crystal; space group; system; theory; remark; result; experiment
Ir2Au3; Immm; -; DFT (LDA); -; D(E) averaged from about 0.4 eV below to about 0.4 eV above E_F 1.146 states/eV per atom; -
BaSrPt2As2; P-6m2; periodic 2/2 multilayer; PET-OMAD-S (machine-learned potential); -; ΔE_f -1.0 eV atom⁻¹; -
TiGaAl2Sb4; P-4m2; -; DFT-PBE; doubtful; "D(E) averaged from about 0.4 eV below to about 0.4 eV above E_F 0.416 states/eV per atom; DOS spin polarization near E_F 86.29 %"; -
BaSrCd4As4; P-3m1; periodic 2/2 multilayer; DFT (r2SCAN); -; "ρ_calc 6.027 g/cm³; nearest-neighbor distance averaged over all atoms 2.847 Å; cell length a 4.518 Å; lattice constant c 30.37 Å; Ba–neighbour distance averaged over the 6 closest atoms 3.316 Å; Sr–neighbour distance averaged over the 6 closest atoms 3.203 Å"; -
ordered Mg0.5Cd0.5Cl2; C2/m; -; SevenNet-0+D3(BJ) (machine-learned potential); -; ΔE_f -1.6 eV atom⁻¹; -
LaScTaNbO8; P1; periodic 2/2 multilayer; DFT-PBEsol; doubtful; average electron effective mass 3.05 m0; -
rhombohedral nickel subselenide; R32; -; DFT-PBEsol; -; average volume per atom 15 Å3/atom; volume = 15.21 Å³/atom (diffraction)
Li2CuSb; F-43m; -; MACE-MPA-0 (machine-learned potential); -; average volume per atom 16 Å3/atom; -
SnSe2; -; sheet, two layers, parallel, Se over Sn; DFT (LDA); -; ionisation energy 6.1 eV; -
cobaltous bromide; -; nanosheet; rev-vdW-DF2; -; ionisation energy 6.1 eV; -
ditungsten nitride; R-3m; -; PET-OMat-S (machine-learned potential); -; ΔE_f -0.2 eV atom⁻¹; W2N (face-centred cubic, Fm-3m): formation enthalpy = -17.2 kcal/mol
indium(II) selenide; -; nanosheet, two monolayers stacked with a 180° twist, selenium above indium; PBE+D3(BJ); -; binding energy per unit area between the two layers 0.294 J/m²; -
FeMoCo3Pt3; P-4m2; 1 + 1 superlattice; DFT-PBEsol; -; net magnetic moment μ 0.9 μB/atom; -
In2Al2SbAsP2; Pmm2; periodic 1/1 multilayer; TPSS; -; average electron effective mass 0.13 m0; -
MoSeTe; P-6m2; -; optB88-vdW; -; average electron effective mass 0.75 m0; -
carbon; -; nanosheet; rev-vdW-DF2; -; "cell length a 2.468 Å; nearest-neighbor distance averaged over all atoms 1.425 Å; thickness between the outermost atoms 0.000 Å"; -